DFT results

Formula & Space group & Case & Functional & Remark & Result & measured \\
\hline
BiIn2GaO6 & R3 & - & r2SCAN & - & calculated smallest direct gap 2.853 eV & - \\
O2 Si1 & P6₂22 & +2.4% equibiaxial strain in (10-10) & PBEsol & - & electron effective mass 0.52 mₑ & O2 Si1 (amorphous): electron mass 0.5 m_e (film, tunnelling effective mass, thermally grown thin oxide, Fowler-Nordheim tunnelling) \\
Co2 Mn1 & I4/mcm & - & PBEsol & - & volume per atom 11 Å^3/atom & - \\
Co1 Ni3 Si6 Ti2 & Amm2 & +3% [001] uniaxial strain, lateral dimensions fixed & PBEsol & doubtful & strain energy per atom 7.952 meV/atom & - \\
C1 Ge2 Pb2 Ta1 & P3m1 & - & r2SCAN & doubtful: it includes the strain energy of another functional's geometry & enthalpy of formation 0.8 eV per atom & - \\
ordered W₀.₅Mo₀.₅N & Imm2 & +1.6% (010) biaxial strain, out-of-plane dimension fixed & PBEsol & - & average DOS within approximately ±0.2 eV of the Fermi level 0.430 states/eV per atom; strain energy per atom 13.02 meV/atom; average in-plane stress (tensile positive) 12.98 GPa & - \\
Ga1 Sb1 & F-43m & using the InSb cell parameters & PET-OMat-S (machine-learned potential) & - & longitudinal sound velocity v_l (polycrystalline) 3.181 km s⁻¹; v_t (polycrystal) 2.201 km s⁻¹; Θ_D (elastic) 214.9 K & unstrained Ga1 Sb1 (sphalerite, F-43m): Debye temperature 267 K (298 K) \\
Hf1 Mg4 Sr1 & P-6m2 & - & SevenNet-l3i5 (machine-learned potential) & - & minimum optical phonon frequency ω_min at the Γ point (imaginary modes negative) 50.76 cm^-1 & - \\
Sb & Pm-3m & - & MACE-MPA-0 (machine-learned potential) & - & volume per atom 30 Å^3/atom & volume 31.55 Å³/atom (diffraction) \\
Pb2Sc2Se5 & P-3m1 & - & rev-vdW-DF2 & - & volume per atom 26 Å^3/atom & - \\
TaNbO5 & C2/m & - & HSE06@PBE & - & calculated band gap 3.7 eV & - \\
Ni2 Sb2 Sr1 Ti1 & R3m & - & PET-OMat-S (machine-learned potential) & - & compression modulus 71 GPa & - \\
N4 Ta1 Ti1 W2 & P3m1 & at 4.5 GPa & PET-OMAD-S (machine-learned potential) & - & volume per atom 12 Å^3/atom & - \\
Hf3 Nb1 O8 & Pmm2 & uniaxial strain ε = -2.25% along [001] & PBE & doubtful & average DOS within approximately ±0.4 eV of the Fermi level 0.307 states/eV per atom & - \\
ordered Sc₀.₅In₀.₅N & P4/mmm & - & LDA & - & minimum optical phonon frequency ω_min at the Γ point (imaginary modes negative) 148.2 cm^-1 & - \\
Ca2 F6 Sr1 & I4/mmm & -2% equibiaxial strain in (001) & PBE0 & - & calculated band gap 9.7 eV & - \\